DFT results

Zr4SnC2Se (P-6m2, hexagonal), -0.75% isotropic strain within the (0001) plane / HSE03 / density of states within about 0.2 eV of the Fermi level 0.330 states/eV per atom
HfV2SnS8 (P2/m) / r2SCAN+D3(BJ) / volume 20 Å³ per atom
Sc2PdRh (P4/mmm, tetragonal), constrained to the Sc2NiPd lattice / mTASK / density of states within about 0.4 eV of the Fermi level 0.417 states/eV per atom
CsK5P2 (P3m1, trigonal) / PET-OMAD-S (machine-learned potential) / energy of formation -0.2 eV per atom
Zr3Au2In (P4/mmm, tetragonal), uniaxially strained by +2% along [001] / PET-MAD-S 1.6 (machine-learned potential) / energy relative to the unstrained cell 1.394 meV/atom / uniaxial stress, positive in tension 1.035 GPa
cytosine monohydrate (C4H7N3O2) (P21/c, monoclinic) / r2SCAN+rVV10 / volume 9 Å³ per atom [experiment: volume = 8.75 Å³/atom (100 K, diffraction)]
V6AlSn (R-3, rhombohedral) / r2SCAN+D3(BJ)-ATM / volume 14 Å³ per atom
SrCaCu4O4 (I-4m2, tetragonal), sheared by +2.25% between the [100] and [001] axes / PBEsol / theoretical smallest direct gap 1.484 eV
LaNi4Pb (Cmmm) / PBEsol / density 10.04 g/cm³ / mean distance to the nearest neighbour 2.541 Å / lattice constant a 5.126 Å / lattice constant b 9.062 Å / lattice constant c 4.137 Å / mean distance from the Pb site to its 8 nearest neighbours 2.672 Å
C6H6N4O2 (P-1, triclinic) / r2SCAN+D3(BJ) (remark: doubtful) / hole mass (harmonic mean over directions) 5.090 m_e
PbTiAs2O8 (C2/m, monoclinic), constrained to the BaTiAs2O8 lattice / DD-PBE0 / theoretical smallest direct gap 4.846 eV / median energy of the optical transitions 9.207 eV
Cd2Mg8Se3STe6 (Pm) / PET-OMAD-S (machine-learned potential) / energy of formation -0.9 eV per atom
ZrCuAl (Imma) / MACE-MPA-0 (machine-learned potential) / energy of formation -0.4 eV per atom
PdAu6Al (P4/mmm, tetragonal) / EAM (force field) / elastic constant C44 42.92 GPa / highest zone-centre vibration of the computed cell 216.3 cm⁻¹ / Poisson's ratio (Hill average) 0.408 / longitudinal speed of sound in a polycrystal 3.414 km/s / transverse speed of sound in a polycrystal 1.345 km/s / elastic Debye temperature 177.6 K
Nb6AgHg3 (Amm2) / r2SCAN / density of states within about 0.2 eV of the Fermi level 0.523 states/eV per atom / shear modulus (Hill average) 47.09 GPa / Young's modulus (Hill average) 126.3 GPa / Poisson's ratio (Hill average) 0.341 / longitudinal speed of sound in a polycrystal 4.176 km/s / transverse speed of sound in a polycrystal 2.050 km/s
IrCu4Al5 (P4/mmm) / PBEsol / bulk modulus 140 GPa
LaMn2Si2N (Cmmm, orthorhombic), uniaxially strained by -0.5% along [100] / PBEsol / theoretical band gap 0.0 eV
Zr2TiWN4 (C2/m, monoclinic) / PET-OMat-S (machine-learned potential) (remark: without LO-TO splitting) / top optical phonon 537 cm⁻¹
Y3ScGa2Se6 (Cm, monoclinic), -0.8% isotropic strain within the (100) plane / r2SCAN+SOC / density of states within about 0.4 eV of the Fermi level 0.467 states/eV per atom
CaSnCd2O4 (Pm, monoclinic) / HSE06 (remark: doubtful: it includes the strain energy of another functional's geometry) / energy relative to the Pmm2 order 40.79 meV/atom
Si2ZrGeO8 (I-42m, tetragonal) / MACE-MPA-0 (machine-learned potential) / volume 10 Å³ per atom
Ru2FeAl (Fm-3m, cubic), +0.8% isotropic strain within the (110) plane / HISS (remark: not the ground state) / density of states within about 0.2 eV of the Fermi level 0.502 states/eV per atom / spin polarisation near the Fermi level -1.49 % / largest spin moment on one atom 3.492 μB
Mg5CuNi2O8 (P4/mmm, tetragonal) / OFR2 / density of states within about 0.4 eV of the Fermi level 0.117 states/eV per atom / spin polarisation near the Fermi level 31.96 % / largest spin moment on one atom 1.612 μB
SrPb3Ti4O12 (Amm2, orthorhombic) / r2SCAN / hole mass (harmonic mean over directions) 0.646 m_e